Simulation summary

Within DFT-PBEsol, InAl2N3 [Imm2] (remark: doubtful) is found to have a hole mass (harmonic mean over directions) of 1.272 m_e.
Within DFT (r2SCAN), an atomically thin sheet of PtSSe (bilayer, parallel stacking, S over Pt) is found to have a computed smallest direct gap of 1.306 eV.
A sheet of SnS2 (two layers, parallel, S over Sn) was studied in DFT (LDA), where its ionization potential equals 6.89 eV.
monoclinic MgZnCd2O4 [No. 6] (2:2 superlattice) was studied in revPBE+D3(BJ) (remark: doubtful: it includes the strain energy of another functional's geometry), where its formation energy equals -1.43 eV per atom.
Within LDA (VWN), InAlN2 [P3m1] is found to have a computed band gap of 1.00 eV. In experiments on Al0.5In0.5N (alloy, wurtzite, P63mc), the optical gap is 2.56 eV (film, sputtered on sapphire, degenerate n-type 10^20-10^21 cm-3, Burstein-Moss shifted).
Within HSE06@PBE, a sheet of GaS (two layers, parallel, S over S) is found to have a computed smallest direct gap of 3.310 eV.
An atomically thin sheet of niobium disulfide (two monolayers stacked with a 180° twist, sulfur above sulfur) was studied in DFT (r2SCAN), where its work function equals 6.22 eV.
Within DFT-PBEsol, monoclinic InGaAlAs3 [No. 7] (2:2 superlattice) is found to have a mean distance from Ga to its 4 nearest neighbours of 2.467 Å and a mean distance from In to its 4 nearest neighbours of 2.605 Å.
Within PET-MAD-S 1.6+D3(BJ) (machine-learned potential), orthorhombic As2SSeI2 [No. 31] is found to have a volume of 28.3 Å³ per atom.
cubic MgInNb6 [No. 200] (1:1 superlattice) was studied in WC (remark: doubtful: the average over energy may be far from the value at the Fermi level itself, and can even change the other way), where its density of states within about 0.4 eV of the Fermi level equals 1.355 states/eV per atom.
Within DFT-PBE, InAlPBi [P3m1] is found to have a computed band gap of 0.00 eV.
Within MACE-MPA-0 (machine-learned potential), orthorhombic W6ReMo [No. 47] (2:2 superlattice) is found to have a volume of 16.1 Å³ per atom.
Within DFT-PBEsol, tetragonal Sc4AlGaN6 [No. 123] (1:1 superlattice) (remark: doubtful: the gap is so narrow that the bands may be inverted) is found to have a mean electron effective mass of 0.21 electron masses.
rhombohedral SnPb3Se4 [No. 160] was studied in DFT-PBEsol, where its density equals 7.811 g/cm³, its mean distance to the nearest neighbour equals 2.942 Å, its lattice constant a equals 8.599 Å, its lattice constant c equals 10.52 Å and its mean distance from Se to its 6 nearest neighbours equals 3.041 Å.
Within optB88-vdW, MnP-type palladium monogermanide is found to have a volume of 17.0 Å³ per atom. Measurements on it find a volume of 15.75 Å³/atom (diffraction).
Within DFT (LDA), an atomically thin sheet of Bi2SeTe2 (bilayer, parallel stacking, Te over Se) (remark: doubtful) is found to have an electron affinity of 5.26 eV.